First-principles data

GGA-PBEsol run on Ge2CO6 (C2), +1.6% biaxial strain in the (001) plane finished: lattice constant a = 7.813 Å, lattice constant b = 5.019 Å, lattice constant c = 5.210 Å, density = 4.117 g/cm³, mean distance to the nearest neighbour = 1.549 Å, shortest distance from C to its first shell of neighbours = 1.397 Å
GGA-PBEsol run on Ni (Fm-3m), spins ferromagnetic finished: lattice constant a = 3.461 Å, density = 9.402 g/cm³, mean distance to the nearest neighbour = 2.447 Å; vs experimental value: Ni (Fm-3m): a = 3.52 Å; Ni (fcc, Fm-3m): density = 8.9 g/cm³ (298 K)
GGA-PBE run on CoPd4Al2 (Pnma) finished: volume = 14.3 Å³/atom
PW91 run on FePtNi (P3m1, no. 156), (0001) in-plane biaxial strain of -2% finished: density of states within about 0.2 eV of the Fermi level = 0.866 states/eV per atom, mean Fermi velocity = 3.980 10⁵ m/s, spin polarisation near the Fermi level = -57.55 %, largest spin moment on one atom = 2.752 μB, energy relative to the unstrained cell = 14.80 meV/atom, mean in-plane stress, positive in tension = -9.274 GPa
DFT-LDA run on Ge3C (R3m, no. 160) finished: volume = 16.7 Å³/atom
HSE06@PBE run on CdI2-type MgBr2 (P-3m1), +1% biaxial strain in the (0001) plane finished: computed smallest direct gap = 5.411 eV; vs experimental value: unstrained MgBr2 (P-3m1): band gap = 8.2 eV
GGA-PBE run on lanthanum scandate (I4/mcm, no. 140) finished: lowest optical phonon at the zone centre (negative if imaginary) = -164.6 cm⁻¹
GGA-PBEsol run on MgLa4P4O (P-43m, no. 215), using the MgY4P4O cell parameters finished: computed band gap = 0.00 eV
r²SCAN run on K2MnSe2O7 (P-42_1m, no. 113) finished: net magnetic moment = 0.00 μB/atom
r²SCAN run on MgRuP2 (R3m, no. 160) finished: density of states within about 0.2 eV of the Fermi level = 0.842 states/eV per atom, mean Fermi velocity = 3.437 10⁵ m/s
revPBE+D3(BJ) run on tetragonal bismuth oxychloride, uniaxial strain ∥ [110]: +4.5% finished: volume = 19.0 Å³/atom; vs experimental value: unstrained BiOCl (P4/nmm): volume = 18.59 Å³/atom (diffraction)
GGA-PBEsol run on Cd6Se5Te (R3, no. 146), uniaxial strain ∥ [0001]: +1% finished: volume = 29.3 Å³/atom
WC run on silver chromium diselenide (R3m, no. 160), ferromagnetic configuration finished: net magnetic moment = 0.75 μB/atom; vs experimental value: AgCrSe2 (hexagonal delafossite-type, polar R3m): saturation moment per atom = 0.7 μB (single crystal, in a saturating field, pulsed-field magnetization)
r²SCAN+D3(BJ) run on ordered In0.5Ga0.5S (P-6m2, no. 187) finished: computed band gap = 1.42 eV
GW (G₀W₀@PBE) run on scheelite-type strontium tungstate, uniaxial strain ∥ [001]: +3.6% finished: computed band gap = 6.58 eV
LAK run on potassium niobate (Pm-3m, no. 221), (001) in-plane biaxial strain of +2% finished: volume = 13.4 Å³/atom; vs experimental value: unstrained KNbO3 (P4mm): volume = 12.98 Å³/atom (diffraction)